DFT results

According to GFN1-xTB (tight binding), PdCu7 (Pmm2) has an atomic volume of 14 Å3/atom.

At the r2SCAN+D3(BJ) level, AsSbSe2Te (P2/m) shows an atomic volume of 27 Å3/atom.

According to PET-OMat-S (machine-learned potential), C2MoSi (P6_3mc) has an atomic volume of 12 Å3/atom.

According to DFT (PBEsol), Se2Zr (Fm-3m) has an atomic volume of 23 Å3/atom.

At the DFT (PBEsol) level, spinel MnO4Rh2 (biaxially strained by +2.4% in the (001) plane) shows an atomic volume of 11 Å3/atom.

At the DFT (PBE) level, monoclinic CrF3K (biaxially strained by -2.4% in the (001) plane) shows an atomic volume of 15 Å3/atom. In experiments on unstrained CrF3K (C2/m), the volume is 14.55 Å³/atom (diffraction).

At the revPBE+D3(BJ) level, orthorhombic AgCl2Cs shows an atomic volume of 31 Å3/atom. Measurements on it find a volume of 29.84 Å³/atom (diffraction).

According to PBE+D3(BJ), In4SSeTe2 (P3m1) (biaxially strained by +1.5% in the (0001) plane) has an atomic volume of 32 Å3/atom.

At the DFT (PBE) level, O6RuSr2Zr (P4/mmm) (pressurized to 8 GPa) shows an atomic volume of 13 Å3/atom.

According to PET-OMat-S (machine-learned potential), AlGa4P5 (I-4) has an atomic volume of 21 Å3/atom.

According to WC, goethite (HFeO2) (Pnma) (spins alternating (010) planes) has an atomic volume of 8 Å3/atom. Experimentally, HFeO2 (Pnma) has a volume of 8.63 Å³/atom (273 K, diffraction).

According to rev-vdW-DF2, Pt5SSe6Te3 (P3m1) (+0.5% biaxial strain in the (0001) plane) has an atomic volume of 22 Å3/atom.

At the DFT (r2SCAN) level, Al2C4Nb3Ti3 (P-3m1) shows an atomic volume of 13 Å3/atom.

According to DFT (r2SCAN), Ag3Pt (Pm-3m) (biaxially strained by +2.25% in the (001) plane) has an atomic volume of 17 Å3/atom.

At the DFT (PBE) level, MgZnO2 (R-3m) (R-3m order with 50% unlike pairs) shows an atomic volume of 10 Å3/atom.

At the DFT (PBEsol) level, Ca3O4Sr (C2/m) shows an atomic volume of 14 Å3/atom.

At the DFT (PBEsol) level, C5Nb4V (R-3m) (biaxially strained by +1% in the (11-20) plane) shows an atomic volume of 11 Å3/atom.

At the DFT (PBEsol) level, C2NbSi (P3m1) shows an atomic volume of 12 Å3/atom.

According to DFT (PBE), AuGaLi2 (F-43m) has an atomic volume of 15 Å3/atom. Experiment gives AuGaLi2 (F-43m) a volume of 14.81 Å³/atom (diffraction).

According to SevenNet-0 (machine-learned potential), Al2NiPt (Pmn2_1) (biaxially strained by -3% in the (100) plane) has an atomic volume of 14 Å3/atom.

At the MACE-MPA-0 (machine-learned potential) level, Cl3P3Sb2V2 (Pmm2) (pressurized to 0.5 GPa) shows an atomic volume of 24 Å3/atom.

At the DFT (PBEsol) level, CHf4N2 (Cmme) (pressurized to 10 GPa) shows an atomic volume of 13 Å3/atom.

At the MACE-MPA-0 (machine-learned potential) level, Pt7Si4 (Imm2) (pressurized to 8 GPa) shows an atomic volume of 14 Å3/atom.

At the PET-OMat-S (machine-learned potential) level, Al2LaLuO6 (I-42m) (biaxially strained by +0.75% in the (001) plane) shows an atomic volume of 11 Å3/atom.

At the DFT (PBE) level, InN4Sc2Y (R3m) (biaxially strained by -0.75% in the (0001) plane) shows an atomic volume of 13 Å3/atom.

According to DFT (PBEsol), CaAgGe (P-62m) has an atomic volume of 21 Å3/atom.

According to PBE+D3(BJ), Te-I has an atomic volume of 33 Å3/atom. Measurements on Te (P3221) find a volume of 33.99 Å³/atom (diffraction).

According to MACE-MPA-0 (machine-learned potential), N4Nb3Ta (P3m1) has an atomic volume of 13 Å3/atom.

According to vdW-DF-cx, Br3H3Sc2 (R32) has an atomic volume of 16 Å3/atom.

According to DFT (PBE), O5SnW (I4mm) has an atomic volume of 19 Å3/atom.

According to DFT (PBEsol), ReW7 (P-4m2) has an atomic volume of 16 Å3/atom.

At the RPBE level, InO3Sc (C2/m) shows an atomic volume of 14 Å3/atom.